DFT results

At the HSE06 hybrid DFT level, TiRh3Fe4Zn4O16 (C2/c, No. 15) shows a net moment of 0.0 μB/atom.
According to r2SCAN meta-GGA, TlBSe3 (Cc) has a net moment of 0.0 μB/atom.
According to r2SCAN meta-GGA, SiO2 (I-42d) has a net moment of 0.0 μB/atom.
According to r2SCAN meta-GGA, Sn2Ni6Gd3 (Im-3m, No. 229) (remark: the magnetic order is undecided) has a net moment of 0.1 μB/atom.
At the r2SCAN meta-GGA level, SiSe (Pmna) shows a net moment of 0.0 μB/atom.
At the r2SCAN meta-GGA level, Nb3TiN4 (Pm-3m, No. 221) shows a net moment of 0.0 μB/atom.
According to r2SCAN meta-GGA, Ir2ThSi2 (I4/mmm, No. 139) has a net moment of 0.0 μB/atom.
At the r2SCAN+U+rVV10 level, VO (Pmmn, No. 59) shows a net moment of 0.0 μB/atom.
According to r2SCAN meta-GGA, hcp Cd (P63/mmc) has a net moment of 0.0 μB/atom.
According to r2SCAN meta-GGA, Ti2AlSb3 (P-4m2) has a net moment of 0.0 μB/atom.
According to r2SCAN meta-GGA, Hg4Cu8AgGe3Te8S8 (Imm2, No. 44) has a net moment of 0.0 μB/atom.
According to r2SCAN meta-GGA, Sn2Ni4Ca (I4/mcm, No. 140) has a net moment of 0.0 μB/atom.
At the r2SCAN meta-GGA level, tetragonal perovskite TiBaO3 shows a net moment of 0.0 μB/atom.
According to r2SCAN meta-GGA, IrHf2N2 (P-3m1, No. 164) has a net moment of 0.0 μB/atom.
At the r2SCANh level, Cd7PtSi8As4P12 (P1, No. 1) shows a net moment of 0.0 μB/atom.
According to r2SCAN meta-GGA, SnIrHo (P-62m, No. 189) (remark: 4f moments left out) has a net moment of 0.0 μB/atom.
At the r2SCAN meta-GGA level, Sc2MnSe4 (Fd-3m, No. 227) shows a net moment of 0.0 μB/atom. In experiments on it, the saturation moment per atom is 0.6786 μB (single crystal, in a saturating field, 0.5 K, pulsed-field magnetization to 23 T).
According to r2SCAN meta-GGA, SnRhTe (Pbca, No. 61) has a net moment of 0.0 μB/atom.
According to r2SCAN meta-GGA, In4AsP3 (P-43m) has a net moment of 0.0 μB/atom.
At the r2SCAN meta-GGA level, Sc5CuSe4 (I4/m, No. 87) shows a net moment of 0.0 μB/atom.
According to r2SCAN meta-GGA, Li3Ba2MgSb4 (P-4m2) has a net moment of 0.0 μB/atom.
At the r2SCAN+rVV10 level, Sn4Hf5 (P63/mcm, No. 193) shows a net moment of 0.0 μB/atom.
According to DFT (PBEsol), AuLaO3 (Pbcm, No. 57) has a net moment of 0.0 μB/atom.
At the r2SCAN meta-GGA level, PbOsSc2 (Fm-3m, No. 225) shows a net moment of 0.0 μB/atom.